rhombohedral Hg2TeSe (space group R3m, rhombohedral) by r2SCAN+rVV10 → cell volume per atom 31.8 Å^3/atom
hexagonal PtTl (space group P6/mmm, hexagonal) by r2SCAN → cell volume per atom 21.9 Å^3/atom
β-SrNH by r2SCAN → cell volume per atom 13.9 Å^3/atom
half-Heusler LuPtBi (space group F-43m, cubic) by r2SCAN → cell volume per atom 24.2 Å^3/atom
FeCo4Ga5 (space group R-3m) by r2SCAN → cell volume per atom 11.8 Å^3/atom
tetragonal PbSi3 (space group P-4m2, tetragonal) by r2SCAN+rVV10 → cell volume per atom 24.1 Å^3/atom
orthorhombic Sr2Pb2CuFeO6 (space group Pmc2_1, orthorhombic) by r2SCAN+U → cell volume per atom 15.7 Å^3/atom; vs experiment: volume 15.34 Å³/atom (diffraction)
Mn3V2O8 (space group Cmce) by r2SCAN → cell volume per atom 11.6 Å^3/atom; vs experiment: volume 11.99 Å³/atom (diffraction)
orthorhombic LaPtSi2 (space group Cmcm, orthorhombic) by r2SCAN → cell volume per atom 19.7 Å^3/atom
Bi16HfSn15O56 (space group R-3) by r2SCAN → cell volume per atom 13.9 Å^3/atom
TiPtZn2 (space group F-43m) by r2SCAN → cell volume per atom 14.5 Å^3/atom
tetragonal Y2CoAl4Ge2 (space group I4/mmm, tetragonal) by r2SCAN → cell volume per atom 18.3 Å^3/atom
monoclinic Ca2GaSnN (space group P2_1/m, monoclinic) by r2SCAN → cell volume per atom 21.5 Å^3/atom
monoclinic Zn2WO4 (space group C2/c, monoclinic) by PBE0 → cell volume per atom 13.6 Å^3/atom
hexagonal Zr6RuSb2 (space group P-62m, hexagonal) by r2SCAN → cell volume per atom 21.8 Å^3/atom
monoclinic YSc15Ge32 (space group Cm, monoclinic) by r2SCAN → cell volume per atom 18.6 Å^3/atom
orthorhombic ZrSnTe4 (space group Cmc2_1, orthorhombic) by vdW-DF3-opt2 → cell volume per atom 31.3 Å^3/atom
orthorhombic CaAl4S7 (space group Pmn2_1, orthorhombic) by r2SCAN → cell volume per atom 23.9 Å^3/atom
cubic NbN by r2SCAN → cell volume per atom 10.7 Å^3/atom; vs experiment: volume 10.52 Å³/atom (diffraction)
tetragonal MgRuO4 (space group I4_1md, tetragonal) by r2SCAN → cell volume per atom 10.7 Å^3/atom
hexagonal Nb2Fe3Ir (space group P6_3/mmc, hexagonal) by r2SCAN → cell volume per atom 14.3 Å^3/atom
orthorhombic LiFe6Ga6 (space group Immm, orthorhombic) by r2SCAN → cell volume per atom 13.9 Å^3/atom
Mn4FeGa (space group Cmmm) by r2SCAN → cell volume per atom 13.2 Å^3/atom
triclinic Ag4Cu8Sb4SiTe16 (space group P1, triclinic), NM calculation by r2SCAN+rVV10 → cell volume per atom 27.5 Å^3/atom
tetragonal Zn2SiSe4 (space group I-4, tetragonal) by r2SCAN+rVV10 → cell volume per atom 22.9 Å^3/atom
Y3CuGeSe7 (space group P63) by r2SCAN → cell volume per atom 23.5 Å^3/atom
trigonal Ba3FeNb2O9 (space group P-3m1, trigonal) by r2SCAN → cell volume per atom 13.7 Å^3/atom
Zr2SeS2 (space group Fddd) by r2SCAN+rVV10 → cell volume per atom 21.2 Å^3/atom
tetragonal Zn5In2Te8 (space group I-4m2, tetragonal) by r2SCAN+rVV10 → cell volume per atom 30.6 Å^3/atom
pyrargyrite (Ag3SbS3) by r2SCAN+rVV10 → cell volume per atom 21.9 Å^3/atom; vs experiment: volume 21.91 Å³/atom (diffraction)
rhombohedral Ba2MgB6O12 (space group R-3, rhombohedral) by r2SCAN+rVV10 → cell volume per atom 11.2 Å^3/atom; vs experiment: volume 11.57 Å³/atom (293 K, diffraction)
CaYO(BO3) (space group Pnma) by r2SCAN → cell volume per atom 12.8 Å^3/atom